At the DFT (PBE) level, AgCrSSe (R3m) (at 1.5 GPa) shows a largest on-site spin moment of 2.742 μ_B.
According to rev-vdW-DF2, beta-H2NiO2 (at a pressure of 0.5 GPa) has a largest on-site spin moment of 1.586 μ_B. Experiment gives H2NiO2 (beta, brucite type, P-3m1) at ambient pressure an ordered moment of 2 μB (powder, for Ni, neutron diffraction).